{"compound": "chalcopyrite AgAlSe2", "space_group": "I-42d", "system": "+1% uniaxial strain along [001]", "method": "r2SCAN meta-GGA", "static dielectric constant": 8.4}
{"compound": "orthorhombic Hf3SeS", "space_group": "#63", "method": "r2SCAN meta-GGA", "remark": "without LO-TO splitting", "highest zone-center phonon [cm⁻¹]": 288}
{"compound": "cubic Na-La-Au-Bi compound NaLaAuBi", "space_group": "#216", "method": "DFT (PBEsol)", "Poisson's ratio (Hill average)": 0.332, "longitudinal speed of sound in a polycrystal [km/s]": 2.939, "transverse speed of sound in a polycrystal [km/s]": 1.473, "elastic Debye temperature [K]": 164.9}
{"compound": "hexagonal Au-Cu compound Au5Cu", "space_group": "#189", "method": "DFT-LDA", "volume [Å³ per atom]": 15.9}
{"compound": "trigonal beryllium zinc selenide (BeZn2Se3)", "space_group": "#156", "method": "r2SCAN meta-GGA", "density [g/cm³]": 4.989, "mean distance to the nearest neighbour [Å]": 2.341, "lattice constant a [Å]": 3.891, "lattice constant c [Å]": 9.565, "mean distance from the Se site to its 4 nearest neighbours [Å]": 2.387}
{"compound": "monoclinic Ni-Au compound Ni4Au", "space_group": "#12", "method": "PBEsol+SOC", "density of states within about 0.2 eV of the Fermi level [states/eV per atom]": 1.609, "largest spin moment on one atom [μB]": 0.661, "largest orbital moment on one atom, in size [μB]": 0.057}
{"compound": "tetragonal magnesium fluoride", "method": "r2SCAN meta-GGA", "static dielectric constant": 5.1, "experiment": "static permittivity = 5.5"}
{"compound": "orthorhombic ordered Ga0.4Al0.6N", "space_group": "#44", "method": "DFT (PBEsol)", "bulk modulus [GPa]": 197}
{"compound": "monoclinic ordered Hf0.5Zr0.5O2", "space_group": "#7", "method": "DFT (PBEsol)", "theoretical smallest direct gap [eV]": 4.167}
{"compound": "monoclinic ordered Hg0.5Zn0.5Se", "space_group": "#8", "method": "GW (G₀W₀@HSE06)", "theoretical smallest direct gap [eV]": 1.064}
{"compound": "hexagonal Nb6CN5", "space_group": "#187", "method": "DFT (PBEsol)", "phonon-limited resistivity at 300 K [μΩ cm]": 23.0}
{"compound": "cubic Zn-Au-Sn compound ZnAu2Sn", "space_group": "#225", "system": "lattice parameters set to MgAu2Sn values", "method": "r2SCAN meta-GGA", "density of states within about 0.2 eV of the Fermi level [states/eV per atom]": 0.374, "mean Fermi velocity [10⁵ m/s]": 12.22, "Drude plasma energy (mean over directions) [eV]": 8.846, "resistivity times mean free path, ρλ (mean over directions) [10⁻¹⁶ Ω m²]": 8.029}
{"compound": "Zr5Al", "space_group": "Cmmm", "method": "SCAN", "theoretical band gap [eV]": 0.00}
{"compound": "tetragonal cesium aluminum chloride (Cs2AlCl5)", "space_group": "#123", "method": "mTASK", "theoretical band gap [eV]": 6.83}
{"compound": "tetragonal ordered Sn0.25Ge0.125Si0.625", "space_group": "#111", "system": "+1.5% [110] uniaxial strain", "method": "MN15-L", "theoretical smallest direct gap [eV]": 0.574}
{"compound": "Sr5SSe4", "space_group": "I4/mmm", "system": "at 1 GPa", "method": "r²SCAN+D4", "theoretical band gap [eV]": 2.64}
{"compound": "B8 aluminum arsenide", "system": "-2.4% isotropic strain within the (0001) plane", "method": "GFN1-xTB (tight binding)", "remark": "doubtful: it relaxed to a cell whose proportions differ from the given one's by over 8%; without LO-TO splitting", "highest zone-center phonon [cm⁻¹]": 295, "experiment": "unstrained AlAs (zinc blende, F-43m): highest zone-centre phonon = 363 cm⁻¹ (Raman)"}
{"compound": "Mn2Fe4Al3In3", "space_group": "I4/mmm", "method": "TM", "remark": "doubtful: it includes the strain energy of another functional's geometry", "energy of mixing from MnFe2Al3 and MnFe2In3 in the P4/mmm structure [meV/atom]": 89.37}
{"compound": "tetragonal Ba-Mg-Ga compound BaMgGa3", "space_group": "#119", "method": "r2SCAN meta-GGA", "remark": "without LO-TO splitting", "highest zone-center phonon [cm⁻¹]": 232}
{"compound": "trigonal strontium magnesium antimonide (SrMg5Sb4)", "space_group": "#164", "method": "TPSS", "remark": "doubtful: it includes the strain energy of another functional's geometry", "formation energy [eV per atom]": -0.60}
{"compound": "CaLaPd2As2", "space_group": "P-3m1", "system": "+3.6% uniaxial strain along [11-20], other dimensions held", "method": "DFT (PBEsol)", "lowest optical phonon at the zone centre (negative if imaginary) [cm⁻¹]": 62.07}
{"compound": "tetragonal Y-Rh-Cu-Ga compound YRh4CuGa2", "space_group": "#123", "method": "AM05", "density of states within about 0.2 eV of the Fermi level [states/eV per atom]": 0.478}
{"compound": "tetragonal barium zinc aluminum silicide (BaZnAlSi2)", "space_group": "#119", "method": "DFT (PBEsol)", "density of states within about 0.2 eV of the Fermi level [states/eV per atom]": 0.422, "shear modulus (Hill average) [GPa]": 30.37, "Young's modulus (Hill average) [GPa]": 79.17, "elastic constant C11 [GPa]": 99.37, "elastic constant C12 [GPa]": 39.14, "elastic constant C13 [GPa]": 61.62}
{"compound": "Si", "space_group": "Ia-3", "system": "-1.5% uniaxial strain along [001]", "method": "MACE-MPA-0 (machine-learned potential)", "remark": "without LO-TO splitting", "highest zone-center phonon [cm⁻¹]": 314, "experiment": "unstrained Si (Fd-3m): highest zone-centre phonon = 523 cm⁻¹ (298 K, Raman scattering)"}